Computed values

* SnSiO4 [P2], +0.8% biaxial strain in the (100) plane: DFT-PBEsol lattice constant a 5.706 Å, unit-cell edge length b 5.319 Å, unit-cell edge length c 8.463 Å, density 4.133 g/cm3, mean nearest-neighbor separation 1.726 Å, smallest first-neighbour distance of silicon 1.636 Å
* FeAsS [P21/c], -1.5% biaxial strain in the (001) plane: DFT-PBEsol lattice constant a 5.570 Å, unit-cell edge length b 5.503 Å, unit-cell edge length c 5.692 Å, density 6.669 g/cm3, mean nearest-neighbor separation 2.197 Å, smallest first-neighbour distance of arsenic 2.312 Å; vs measured: FeAsS (P21/c): a = 5.761, b = 5.684, c = 5.767 Å (single crystal, 298 K, single-crystal X-ray diffraction, on the paper's own axes); unstrained FeAsS (arsenopyrite, P21/c): density = 6.1 g/cm³ (298 K)